C40 NbSi2 (space group P6422) by DFT-PBE → V/N 14.8 Å³ per atom [experiment: volume = 14.60 Å³/atom (diffraction)]
rhombohedral KLiTa₂O₆ (space group R3) by DFT-PBE → V/N 12.9 Å³ per atom
tetragonal CdMgCl₄ (space group I-4) by DFT-PBEsol (remark: doubtful) → harmonic average of the effective mass of holes over crystal directions 1.547 m₀
orthorhombic VNb₂N₃ (space group Immm) by MACE-MPA-0 (machine-learned potential) → E_form -0.93 eV per atom